First-principles data

| Compound | Space group | Case | Method | Remark | Result | lab value |
|---|---|---|---|---|---|---|
| EuAgTeF | P4/nmm | - | BEEF-vdW | - | max. atomic spin moment ms 6.683 μB | - |
| K2CoF2Br2 | C2/m | - | optB88-vdW | doubtful: the run may have ended in a false, metastable or unconverged electronic or spin state | max. atomic spin moment ms 2.542 μB | - |
| CsOsF6 | R-3 | - | vdW-DF-cx | - | max. atomic spin moment ms 2.166 μB | - |
| SrCaMnSeO6 | I-4 | - | vdW-DF2 | not the ground state | max. atomic spin moment ms 2.697 μB | - |
| SrFeOsO6 | P312 | - | r2SCAN | - | max. atomic spin moment ms 1.696 μB; mixing enthalpy with respect to P-31m SrOs2O6 and P-31m SrFe2O6 -42.46 meV/atom | - |
| monoclinic double perovskite Sr2CrSbO6 | C2/m | - | HISS | - | max. atomic spin moment ms 2.602 μB | Sr2CrSbO6 (P-1): ordered moment 2.368 μB (for Cr, 2 K, neutron powder diffraction) |
| MnHgCl2 | C2/m | - | r2SCAN | - | max. atomic spin moment ms 4.556 μB | - |
| Rb2MnCl4Br2 | I4/mmm | - | HSE06 | - | max. atomic spin moment ms 3.333 μB | - |
| CaMnS2O8 | C2/m | - | AM05+U+SOC | - | max. atomic spin moment ms 4.669 μB; maximum absolute site-resolved orbital moment m_orb 0.000 μB | - |
| SrCuO6I | P312 | ε_[1-100] = -0.75%, uniaxial | PBEsol+SOC | - | max. atomic spin moment ms 0.876 μB; maximum absolute site-resolved orbital moment m_orb 0.074 μB | - |
| CoPtF6 | R-3 | +0.8% biaxial strain in the (10-10) plane | r2SCAN+rVV10 | - | max. atomic spin moment ms 2.701 μB | - |
| Ba2LaFeO6 | Fm-3m | - | PBEsol+U | not the ground state | max. atomic spin moment ms 3.154 μB | - |
| La2FeAlO6 | I4/m | (001) biaxial strain, ε = -1.5% | optB86b-vdW+SOC | not the ground state | max. atomic spin moment ms 2.419 μB; maximum absolute site-resolved orbital moment m_orb 0.101 μB | - |
| TiWS2Te2 | P-6m2 | ε_[11-20] = +2%, uniaxial | r2SCAN+rVV10 | - | max. atomic spin moment ms 0.098 μB; strain-induced change in total energy 3.685 meV/atom; uniaxial stress (tension positive) 2.624 GPa | - |
| Mg2MnHgTe4 | P3m1 | - | M11 | not the ground state | max. atomic spin moment ms 4.832 μB | - |
| RbOsF6 | R-3 | - | r2SCAN | - | max. atomic spin moment ms 1.675 μB | - |
| CrGaV2O8 | C2/m | - | TPSS | - | max. atomic spin moment ms 2.735 μB | - |
| La2VNiO6 | R-3 | - | PBEsol | not the ground state; doubtful | max. atomic spin moment ms 1.401 μB | - |
| ZrNb2ReS8 | P3m1 | +0.8% biaxial strain in the (0001) plane | vdW-DF | doubtful: a missing or small moment may come from starting with too little spin, or none | max. atomic spin moment ms 0.003 μB | - |
| Cs2PuCl6 | P-3m1 | - | HISS | - | max. atomic spin moment ms 3.934 μB | - |
| TiCrNiAl | F-43m | - | r2SCAN+rVV10 | - | max. atomic spin moment ms 3.720 μB | - |
| YFe2GeSi | I4mm | +1.5% biaxial strain in the (001) plane, other dimensions held | r2SCAN+SOC | doubtful: the cells may be in different spin or electronic states, so their differences needn't come from the stated change | max. atomic spin moment ms 1.965 μB; maximum absolute site-resolved orbital moment m_orb 0.046 μB | - |
| ZnCrF6 | R-3 | +2.4% uniaxial strain along [0001] | LDA+U | doubtful: the cell isn't fully relaxed | max. atomic spin moment ms 2.048 μB; strain-induced change in total energy 2.568 meV/atom; uniaxial stress (tension positive) 2.409 GPa | - |
| LiRuBr4 | I-4 | - | r2SCAN+rVV10 | doubtful: a missing or small moment may come from starting with too little spin, or none | max. atomic spin moment ms 0.758 μB | - |